First-principles data

GFN1-xTB (tight binding) gives Ti₄TaC₅ (#166) (uniaxially strained by +3% along [0001], zero transverse strain) an E_strained − E_unstrained of 11.01 meV per atom and a uniaxial tensile stress (negative in compression) of 12.42 GPa.

As measured, TaTe4 (P4cc) has a volume of 28.89 Å³/atom (diffraction). DFT (PBEsol) gives tantalum tetratelluride (TaTe₄) (#124) a V/N of 28.8 A^3/atom.

DFT (PBE) predicts that Al3PAsSb (Cm) has a V/N of 24.6 A^3/atom.

DFT-LDA predicts that HfCl4 (P2/c) (+2% uniaxial strain along [100]) has an E_strained − E_unstrained of 0.763 meV per atom and a uniaxial tensile stress (negative in compression) of 0.490 GPa.